{"compound": "InGa2AlO6", "space_group": "R3, no. 146", "system": "[0001]–[11-20] shear strain: +1.12%", "method": "HSE06@PBE", "computed minimum direct band gap [eV]": 4.561}
{"compound": "CdPbSi2O7", "space_group": "C2, no. 5", "method": "PBE0", "computed minimum direct band gap [eV]": 3.527}
{"compound": "ScAl3O6", "space_group": "Pm, no. 6", "method": "DFT (PBE)", "computed minimum direct band gap [eV]": 3.211}
{"compound": "rocksalt tin monosulfide", "space_group": "Fm-3m, no. 225", "method": "PBEsol+SOC", "computed minimum direct band gap [eV]": 0.203, "experiment": "SnS (alpha-SnS, orthorhombic Pnma): smallest direct gap 1.3 eV (single crystal, 300 K, spectroscopic ellipsometry)"}
{"compound": "YGaN2", "space_group": "I41/amd", "method": "DFT (LDA)", "computed minimum direct band gap [eV]": 1.556}
{"compound": "Sn4S5Se3", "space_group": "Cm, no. 8", "method": "HSE06@PBE", "computed minimum direct band gap [eV]": 1.300, "experiment": "SnS1.25Se0.75 (alloy, P-3m1): optical gap 1.71 eV (300 K, piezoreflectance)"}
{"compound": "cinnabar-type HgSe", "space_group": "P3221", "system": "-0.5% biaxial strain in the (0001) plane", "method": "PBE+D3", "computed minimum direct band gap [eV]": 0.628, "experiment": "unstrained HgSe (F-43m): band gap 0.0 eV (zero-gap material)"}
{"compound": "magnesium zirconate (MgZrO3)", "space_group": "Cm, no. 8", "method": "DFT (r2SCAN)", "computed minimum direct band gap [eV]": 3.554}